Compound  Symmetry  experiment  Method  Remark  Result
SrMn2N2  P-3m1  -  r2SCAN  -  hole mass in the heaviest direction 3.49 mₑ; holes' distance to the next band at their edge 0.00 eV; electrons' least distance to the next band, among the states near their edge 1.30 eV; holes' least distance to the next band, among the states near their edge 0.00 eV
monoclinic InSe  C2/m  InSe (γ, R3m): hole mass 0.73 m_e (in the basal plane, photoluminescence)  r²SCAN+rVV10  -  hole mass in the heaviest direction 1.14 mₑ; holes' distance to the next band at their edge 1.24 eV; electrons' least distance to the next band, among the states near their edge 1.17 eV; holes' least distance to the next band, among the states near their edge 0.88 eV; mean mass of the heavier carrier 0.34 mₑ
kyawthuite (BiSbO4)  C2/c  -  r2SCAN  -  hole mass in the heaviest direction 9.94 mₑ; holes' distance to the next band at their edge 0.26 eV; electrons' least distance to the next band, among the states near their edge 0.74 eV; holes' least distance to the next band, among the states near their edge 0.10 eV
Li4Cu2SbAs  I-42d  -  r2SCAN  -  hole mass in the heaviest direction 0.26 mₑ; holes' distance to the next band at their edge 0.00 eV; electrons' least distance to the next band, among the states near their edge 0.00 eV; holes' least distance to the next band, among the states near their edge 0.00 eV; distance from the electrons' edge to the other spin's 0.00 eV; distance from the holes' edge to the other spin's 0.00 eV
CdAs2  I4122  hole mass 0.094 m_e (along c, cyclotron resonance)  r²SCAN+rVV10  -  hole mass in the heaviest direction 0.63 mₑ; holes' distance to the next band at their edge 0.50 eV; electrons' least distance to the next band, among the states near their edge 1.91 eV; holes' least distance to the next band, among the states near their edge 0.41 eV; mean mass of the heavier carrier 0.44 mₑ; contrast between the electrons' and the holes' directions 1.8
Cs2CuScI6  Fm-3m  -  r²SCAN+rVV10  -  hole mass in the heaviest direction 0.97 mₑ; holes' distance to the next band at their edge 0.00 eV; electrons' least distance to the next band, among the states near their edge 0.04 eV; holes' least distance to the next band, among the states near their edge 0.00 eV; distance from the electrons' edge to the other spin's 0.00 eV; distance from the holes' edge to the other spin's 0.00 eV
vacancy-ordered double perovskite Tl2ZrCl6  Fm-3m  -  r²SCAN+rVV10  -  hole mass in the heaviest direction 1.60 mₑ; holes' distance to the next band at their edge 0.00 eV; electrons' least distance to the next band, among the states near their edge 0.00 eV; holes' least distance to the next band, among the states near their edge 0.00 eV; mean mass of the heavier carrier 2.18 mₑ; ratio of the heavier carrier's mean mass to the lighter one's 1.36
PbS2  I4/mcm  -  r2SCAN  -  hole mass in the heaviest direction 0.25 mₑ; holes' distance to the next band at their edge 0.42 eV; electrons' least distance to the next band, among the states near their edge 1.44 eV; holes' least distance to the next band, among the states near their edge 0.33 eV; distance from the electrons' edge to the other spin's 0.00 eV; distance from the holes' edge to the other spin's 0.00 eV
Cs2AgSbI6  I4/m  -  r²SCAN+rVV10  -  hole mass in the heaviest direction 1.66 mₑ; holes' distance to the next band at their edge 0.92 eV; electrons' least distance to the next band, among the states near their edge 1.95 eV; holes' least distance to the next band, among the states near their edge 0.82 eV; greatest mass of either carrier in any direction 1.66 mₑ; greater of the two carriers' density-of-states masses 0.77 mₑ
GeCl2  P41212  -  r2SCAN  -  hole mass in the heaviest direction 11.25 mₑ; holes' distance to the next band at their edge 0.00 eV; electrons' least distance to the next band, among the states near their edge 0.00 eV; holes' least distance to the next band, among the states near their edge 0.00 eV; mean mass of the heavier carrier in r2SCAN 0.73 mₑ; ratio of the heavier carrier's mean mass to the lighter one's in r2SCAN 1.17
GaAcO3  R-3c  -  r2SCAN  -  hole mass in the heaviest direction 1.84 mₑ; holes' distance to the next band at their edge 0.69 eV; electrons' least distance to the next band, among the states near their edge 1.02 eV; holes' least distance to the next band, among the states near their edge 0.11 eV
Zn3Te2I2  P-4m2  -  r²SCAN+rVV10  -  hole mass in the heaviest direction 1.74 mₑ; holes' distance to the next band at their edge 0.00 eV; electrons' least distance to the next band, among the states near their edge 0.77 eV; holes' least distance to the next band, among the states near their edge 0.00 eV; mean electron mass within the layers 0.19 mₑ
double perovskite Ba2LuSbO6  -  -  r2SCAN  -  hole mass in the heaviest direction 2.73 mₑ; holes' distance to the next band at their edge 0.00 eV; electrons' least distance to the next band, among the states near their edge 0.94 eV; holes' least distance to the next band, among the states near their edge 0.00 eV
MgZn(OH)4  P-3m1  -  r²SCAN+rVV10  or more  hole mass in the heaviest direction 50 mₑ
CaCuICl2  P-3m1  -  r²SCAN+rVV10  or more  hole mass in the heaviest direction 50 mₑ
Li6CaMg2O6  R-3  -  r2SCAN  -  hole mass in the heaviest direction 3.56 mₑ; holes' distance to the next band at their edge 0.00 eV; electrons' least distance to the next band, among the states near their edge 2.07 eV; holes' least distance to the next band, among the states near their edge 0.00 eV
TlBa2BiS4  C2/m  -  r²SCAN+rVV10  -  hole mass in the heaviest direction 0.61 mₑ; holes' distance to the next band at their edge 0.18 eV; electrons' least distance to the next band, among the states near their edge 0.00 eV; holes' least distance to the next band, among the states near their edge 0.13 eV; mean mass of the heavier carrier 0.38 mₑ
HfNBr  Pmmn  -  a calculation of effective masses (r²SCAN on HSE06+D3's structure, without spin-orbit coupling)  -  hole mass in the heaviest direction 35.22 mₑ; holes' distance to the next band at their edge 0.64 eV; electrons' least distance to the next band, among the states near their edge 1.01 eV; holes' least distance to the next band, among the states near their edge 0.60 eV
CdCN2  R-3m  -  r2SCAN  -  hole mass in the heaviest direction 1.176 mₑ; holes' distance to the next band at their edge 2.63 eV
BaTeO3  P21/m  -  r2SCAN  -  hole mass in the heaviest direction 10.51 mₑ; holes' distance to the next band at their edge 0.05 eV; electrons' least distance to the next band, among the states near their edge 1.00 eV; holes' least distance to the next band, among the states near their edge 0.00 eV; distance from the electrons' edge to the other spin's 0.00 eV; distance from the holes' edge to the other spin's 0.00 eV
Cu2MgSiSe4  Pmn21  -  r2SCAN  -  hole mass in the heaviest direction 2.883 mₑ; holes' distance to the next band at their edge 0.19 eV
NaHSe  R3m  -  r2SCAN  -  hole mass in the heaviest direction 1.95 mₑ; holes' distance to the next band at their edge 0.00 eV; electrons' least distance to the next band, among the states near their edge 3.40 eV; holes' least distance to the next band, among the states near their edge 0.00 eV
BaAg2Te2  Pnma  -  r²SCAN+rVV10  -  hole mass in the heaviest direction 1.86 mₑ; holes' distance to the next band at their edge 0.26 eV; electrons' least distance to the next band, among the states near their edge 0.00 eV; holes' least distance to the next band, among the states near their edge 0.15 eV; distance from the electrons' edge to the other spin's 0.00 eV; distance from the holes' edge to the other spin's 0.00 eV
PbBr2  Fm-3m  -  r2SCAN  -  hole mass in the heaviest direction 1.14 mₑ; holes' distance to the next band at their edge 0.20 eV; electrons' least distance to the next band, among the states near their edge 0.79 eV; holes' least distance to the next band, among the states near their edge 0.03 eV; mean mass of the heavier carrier in r2SCAN 1.14 mₑ; ratio of the heavier carrier's mean mass to the lighter one's in r2SCAN 2.75